Calculated properties

Ag2CdO4 (Fd-3m) / DFT (r2SCAN) / average volume per atom: 13.7 A^3/atom
elpasolite cesium silver bismuth chloride / HSEsol / average volume per atom: 30.6 A^3/atom [expt.: volume 31.43 Å³/atom (293 K, diffraction)]
Pd4Pt4Bi (I4/mmm) / DFT (r2SCAN) / average volume per atom: 16.0 A^3/atom
zinc oxide (Immm) / DFT (r2SCAN) / average volume per atom: 11.2 A^3/atom [expt.: ZnO (P63mc): volume 11.90 Å³/atom (293 K, diffraction)]
Ba12Lu22AgScO48 (P1) / DFT (r2SCAN) / average volume per atom: 14.9 A^3/atom
SrLuScGa2OS6 (P312) / r2SCAN+rVV10 / average volume per atom: 22.8 A^3/atom
Ba3CoO5 (I4/mcm) / r2SCAN+U / average volume per atom: 17.2 A^3/atom
Pb3Y4O12 (P-1) / DFT (r2SCAN) / average volume per atom: 14.0 A^3/atom
CaPt3Al2 (P6/mmm) / DFT (r2SCAN) / average volume per atom: 17.6 A^3/atom
CdZnSeS (Pmn21) / DFT (r2SCAN) / average volume per atom: 24.0 A^3/atom
WMoO6 (R3) / r2SCAN+U / average volume per atom: 13.4 A^3/atom
strontium indium sulfide (Cccm) / DFT (r2SCAN) / average volume per atom: 26.3 A^3/atom [expt.: SrIn2S4 (Fddd): volume 25.66 Å³/atom (diffraction)]
Hf5Ti2Sn2N6 (P-3m1) / DFT (r2SCAN) / average volume per atom: 13.3 A^3/atom
Zr4TlC2Bi3 (R-3m) / DFT (r2SCAN) / average volume per atom: 22.7 A^3/atom
KBaSnNbO6 (F-43m) / DFT (r2SCAN) / average volume per atom: 13.4 A^3/atom
silica (Ia-3d) / DFT (r2SCAN) / average volume per atom: 17.2 A^3/atom [expt.: SiO2 (P3221): volume 13.03 Å³/atom (diffraction)]
Sr4ON2 (P2/m) / DFT (r2SCAN) / average volume per atom: 21.8 A^3/atom
Fe3Al13 (R3c) / DFT (r2SCAN) / average volume per atom: 14.3 A^3/atom
copper germanate (I41/amd) / r2SCAN+U+rVV10 / average volume per atom: 11.2 A^3/atom [expt.: CuGeO3 (Pmma): volume 11.95 Å³/atom (diffraction)]
LiCa2Mg12Ni4AlO20 (Cm) / r2SCAN+U+rVV10 / average volume per atom: 9.5 A^3/atom
MnCoRuSn (F-43m) / DFT (r2SCAN) / average volume per atom: 14.5 A^3/atom
VCoSb (Pmm2) / DFT (r2SCAN) / average volume per atom: 16.3 A^3/atom
MnRh2ZnSb (P4/nmm) / DFT-PBEsol / average volume per atom: 15.6 A^3/atom
Ga2TaSbO8 (C2/c) / DFT (r2SCAN) / average volume per atom: 10.6 A^3/atom
Ba6Ca2HgSe3O18 (Immm) / hybrid DFT (HSE06) / average volume per atom: 13.8 A^3/atom
BaY2Sc2Ru2Sn (Cmcm) / r2SCAN+rVV10 / average volume per atom: 25.4 A^3/atom
Ni3B (Pnma) / revTPSS / average volume per atom: 9.1 A^3/atom [expt.: volume 9.48 Å³/atom (293 K, diffraction)]
Ge11Si6 (I-4) / hybrid DFT (HSE06) / average volume per atom: 21.8 A^3/atom
Sr4In (P21/c) / DFT (r2SCAN) / average volume per atom: 47.8 A^3/atom
Li2Mg3Al2Te2Se5 (P-3m1) / DFT (r2SCAN) / average volume per atom: 24.1 A^3/atom
In4S3 (Pnnm) / r2SCAN+rVV10 / average volume per atom: 25.4 A^3/atom
Ag7(SeO3)4 (P1) / DFT (r2SCAN) / average volume per atom: 14.9 A^3/atom